Simulation summary

Ga3ScO6 in Cm by MACE-MPA-0 (machine-learned potential) => E_form -2.35 eV atom⁻¹
Al4AgNi2Co in P4/mmm by PET-OMat-S (machine-learned potential) (remark: without LO-TO splitting) => highest Γ-point phonon frequency 336 cm-1
Ga2AlN3 in P3m1, -1% biaxial strain in the (0001) plane by GGA-PBEsol => lattice parameter a 3.127 angstrom, lattice parameter c 15.44 angstrom, theoretical density 5.294 g/cm^3, nearest-neighbor distance averaged over all atoms 1.911 angstrom, shortest center-to-vertex distance in the Al coordination polyhedron 1.894 angstrom, longest Al bond length in the first coordination shell 1.902 angstrom
Cu4O2SeS in P2, -0.75% isotropic strain within the (001) plane by GGA-PBEsol => longest S bond length in the first coordination shell 2.275 angstrom
W in Im-3m by GGA-PBEsol => incompressibility 325 GPa; vs measured: bulk modulus = 308 GPa (bcc)
NbTaNa2O6 in R3 by SevenNet-0 (machine-learned potential) => cell volume per atom 12.4 Å^3/atom
W3GeSi5 in Fmm2, under 5 GPa pressure by GGA-PBE (remark: doubtful) => density of states N(E) averaged over approximately EF ± 0.2 eV 0.098 states/eV per atom
La2PdCoSi4 in Amm2, at 8 GPa by GGA-PBEsol => lattice parameter a 6.379 angstrom, b 3.875 angstrom, lattice parameter c 11.13 angstrom, theoretical density 6.705 g/cm^3, nearest-neighbor distance averaged over all atoms 2.476 angstrom, shortest center-to-vertex distance in the Pd coordination polyhedron 2.404 angstrom
4H-Ge, +1.8% shear deformation between [1-100] and [11-20] by Tersoff (force field) => lowest ω_opt(Γ) (< 0 if imaginary) 74.80 cm-1
MnVS4 in P-6m2 by PBE+D3(BJ) => E_form -0.80 eV atom⁻¹
TiZrVS6, 2D form by HSE03 => magnetic moment 0.14 μB per atom
tetragonal LLTO (Ti2LiLaO6) by GGA-PBE => calculated min. direct gap 2.200 eV
V2Nb5C3N4 in Imm2 by PET-OMAD-S (machine-learned potential) => E_form -0.91 eV atom⁻¹
ZrSiO4 in Ima2 by HSE06@PBE => calculated min. direct gap 6.189 eV
Pt3Co3FeMn in Pmmm by PET-OMat-S (machine-learned potential) => cell volume per atom 12.7 Å^3/atom
AlGa3As4 in I-42m, +0.5% isotropic strain within the (100) plane by HSE06@PBE => calculated min. direct gap 1.506 eV; vs measured: Ga0.75Al0.25As (alloy, F-43m): band gap = 1.81 eV (film, 300 K, direct, reflectivity)
ZnBa2S3 in Pnma, -1% isotropic strain within the (001) plane by GGA-PBE => electron effective mass 0.56 m0
orthorhombic GeS by DFT-LDA => cell volume per atom 19.5 Å^3/atom; vs measured: volume = 20.48 Å³/atom (diffraction)
Sr2HfTiO6 in Amm2, +1.5% biaxial strain in the (001) plane by r²SCAN => cell volume per atom 13.3 Å^3/atom
Ni2PdCo2 in R-3m, +2% isotropic strain within the (0001) plane by GGA-PBEsol => cell volume per atom 11.7 Å^3/atom
TaLaN2O in Fmmm, under uniaxial strain of -1% in the [010] direction by GGA-PBEsol => cell volume per atom 12.9 Å^3/atom
AlB7N4P4 in Pmm2 by DFT-LDA (remark: doubtful: it includes the strain energy of another functional's geometry) => E_form -0.53 eV atom⁻¹
RuMnO3 in R3c, +2% isotropic strain within the (0001) plane by r²SCAN (remark: doubtful) => density of states N(E) averaged over approximately EF ± 0.2 eV 0.400 states/eV per atom, spin polarisation near the Fermi level 100 %, highest spin moment of any atom 3.428 μB
Na3H6TaO7 in R3, +2.4% isotropic strain within the (0001) plane by PET-MAD-S 1.6+D3(BJ) (machine-learned potential) => cell volume per atom 9.9 Å^3/atom